r2SCAN run on hexagonal yttrium indium oxide (space group P63cm, hexagonal) finished: static dielectric constant = 12.6 [measured: static permittivity = 10 (295 K, impedance spectroscopy)]
PBEsol+DMFT run on trigonal Ti2HfSiC4 (space group P3m1, trigonal), (0001) biaxial strain, ε∥ = +1.6%, ε⊥ = 0 finished: calculated band gap = 0.91 eV
LDA run on GaAlIn2PAs3 (space group Pmm2) finished: energy of mixing from GaAl3PAs3 and GaIn3PAs3 in the Pmm2 structure = 8.164 meV/atom
r2SCAN run on trigonal Zn2Cu2MgSr (space group P-3m1, trigonal) finished: lowest optical phonon at the zone centre (negative if imaginary) = 83.84 cm⁻¹
HSE06 run on tetragonal yttrium orthovanadate (space group P4/nbm, tetragonal) finished: calculated smallest direct gap = 3.743 eV [measured: YVO4 (I41/amd): band gap = 3.5 eV (host of activated phosphor)]
PET-MAD-S 1.6+D3(BJ) (machine-learned potential) run on rhombohedral InBi3S6 (space group R3m, rhombohedral), +3% (0001) biaxial strain finished: lowest optical phonon at the zone centre (negative if imaginary) = 19.64 cm⁻¹
PBEsol run on trigonal Mg2Cd4STe5 (space group P3m1, trigonal) finished: volume = 32.1 Å³ per atom
PBEsol run on trigonal Zn2BeCdS4 (space group P3m1, trigonal), in the unit cell of MgBeZn2S4 finished: lowest optical phonon at the zone centre (negative if imaginary) = 40.13 cm⁻¹